Simulation summary

compound & symmetry & functional & formation enthalpy [eV/atom] & experiment \\
\hline
Pt5CuZn4 & P4/mmm & r²SCAN & -0.55 & - \\
Ta-W-Mo compound TaW$_{4}$Mo & P2$_{1}$/m, #11 & r²SCAN & -0.08 & - \\
Sc-Co-Ag-Sn compound Sc$_{2}$CoAgSn$_{2}$ & P3m1, #156 & r²SCAN & -0.45 & - \\
chromium titanium sulfide (CrTi$_{3}$S$_{8}$) & R$\bar{3}$m, #166 & r²SCAN+rVV10 & -1.30 & - \\
PaGeSe$_{3}$ & Pmc2$_{1}$, #26 & r²SCAN+rVV10 & -1.01 & - \\
Th-Cd compound ThCd$_{2}$ & P6/mmm, #191 & r²SCAN & -0.21 & - \\
NaCr5S8 & Cm & r²SCAN & -1.10 & - \\
Ti-Ru-Al compound TiRu$_{3}$Al$_{2}$ & P4/mmm, #123 & r²SCAN & -0.78 & - \\
In$_{2}$Po$_{5}$ & C2/m, #12 & r²SCAN+rVV10 & -0.21 & - \\
Tl2NpO2Cl4 & C2/m & r²SCAN+rVV10 & -1.94 & - \\
vanadium gallium phosphide (V$_{8}$Ga$_{2}$P) & C2/m, #12 & r²SCAN & -0.34 & - \\
Co4In & I4/m & r²SCAN & 0.18 & - \\
Po$_{2}$Se$_{3}$S & C2/m, #12 & r²SCAN+rVV10 & -0.11 & - \\
Ba2Ga3Ge5 & P-4m2 & r²SCAN & -0.35 & - \\
rubidium terbium cadmium telluride (RbTbCdTe$_{3}$) & Cmcm, #63 & r²SCAN+rVV10 & -1.28 & - \\
Co5Ge3 & Cmcm & r²SCAN & 0.05 & - \\
niobium silicide (Nb$_{2}$Si) & P$\bar{6}$2m, #189 & r²SCAN & -0.55 & - \\
Rb2LiBS3 & C2 & r²SCAN+rVV10 & -1.24 & - \\
Fr3NbF8 & I-42m & r²SCAN & -3.24 & - \\
La-Ag-Sn compound La$_{2}$Ag$_{2}$Sn & P4/mbm, #127 & r²SCAN & -0.49 & - \\
Ba-Pd-Ag-Au compound Ba$_{6}$PdAgAu$_{2}$ & R3, #146 & r²SCAN & -0.48 & - \\
Cs$_{2}$ZnBr$_{4}$ (caesium tetrabromozincate) & Pnma, #62 & r²SCAN+rVV10 & -1.68 & - \\
manganese palladium germanide (Mn$_{5}$Pd$_{6}$Ge) & C2/m, #12 & r²SCAN & -0.49 & - \\
Zr$_{2}$Te$_{4}$O$_{11}$Br$_{2}$ & P$\bar{1}$, #2 & r²SCAN+rVV10 & -1.91 & - \\
C$_{4}$H$_{11}$B$_{10}$ClNO$_{3}$Re & P1, #1 & r²SCAN+rVV10 & -0.25 & - \\
Zr-Mn compound ZrMn$_{2}$ & R$\bar{3}$m, #166 & r²SCAN & -0.14 & ZrMn2 (P63/mmc): formation enthalpy -66.6 kJ/mol (high-temperature drop calorimetry) \\
Y2ZrCo9 & R-3m & r²SCAN & -0.07 & - \\
Zr2VPtN & P4/mmm & r²SCAN & -1.24 & - \\
Th2OsZn & P21/m & r²SCAN & -0.34 & - \\
Mg-Ga-Al compound Mg$_{6}$GaAl & Amm2, #38 & r²SCAN & 0.00 & - \\
Ba2P6O17 & P21 & r²SCAN & -2.57 & - \\
scandium selenide (Sc$_{2}$Se) & P$\bar{3}$m1, #164 & r²SCAN & -1.16 & - \\